First-principles data

PBEsol run on LaGa2 (P6/mmm), +1.5% isotropic strain within the (0001) plane (remark: without LO-TO splitting) finished: highest Γ-point phonon frequency = 234 cm-1
PBE run on CoB (cobalt monoboride) (Pnma) (remark: doubtful: it includes the strain energy of another functional's geometry) finished: formation energy = -0.34 eV/atom
PBE run on K2NiF4-type Ba2RuO4, -1% uniaxial strain parallel to [100] finished: D(E) averaged from about 0.2 eV below to about 0.2 eV above EF = 0.557 states/eV per atom, strain energy per atom = 0.339 meV per atom, uniaxial tensile stress (negative in compression) = -0.952 GPa
PBE run on HfSe2 (hafnium diselenide), isolated sheet, -1% in-plane biaxial strain finished: electron affinity = 5.54 eV
PBEsol run on Sn5STe4 (I4/mmm) (remark: doubtful: it includes the strain energy of another functional's geometry) finished: formation energy = -0.28 eV/atom
PBEsol run on rhombohedral BiAlO3 (R3c) finished: electron band mass = 0.41 m_e
rev-vdW-DF2 run on Mo2Sn3S10 (C2/m) finished: smallest first-neighbour distance of tin = 2.538 Å, first-shell Sn bond distance (max.) = 2.614 Å
PBE run on Ga4N3As (Pmm2) finished: formation energy = -0.22 eV/atom
r²SCAN run on RhO2 (rhodium dioxide) (Fm-3m) (remark: doubtful: it includes the strain energy of another functional's geometry) finished: formation energy = -0.66 eV/atom [experiment: RhO2 (P42/mnm): formation enthalpy -244.9 kJ/mol (powder, 298.15 K, solid-state EMF cell)]
r²SCAN run on HgY (Pm-3m) finished: C44 = 41.14 GPa, νH = 0.313, speed of sound (longitudinal, polycrystalline) = 3.498 km/s, transverse elastic wave velocity in the polycrystal = 1.826 km/s, θD^el = 206.8 K
PBEsol run on antiperovskite Ti3InC (Pm-3m) finished: D(E) averaged from about 0.2 eV below to about 0.2 eV above EF = 0.672 states/eV per atom
PBE+D3(BJ) run on diamond-cubic silicon, P = 8 GPa finished: VRH shear modulus G = 64.37 GPa, E_Hill = 165.1 GPa, C11 = 189.7 GPa, C12 = 95.06 GPa, C44 = 79.12 GPa [experiment: Si (Fd-3m) at ambient pressure: shear modulus 67 GPa (polycrystal, 298 K), Young's modulus 165 GPa (bulk), C11 167.4 GPa (single crystal, 298 K); Si (diamond, Fd-3m) at ambient pressure: C12 63.9 GPa (single crystal, pure), C44 79.6 GPa (single crystal, pure)]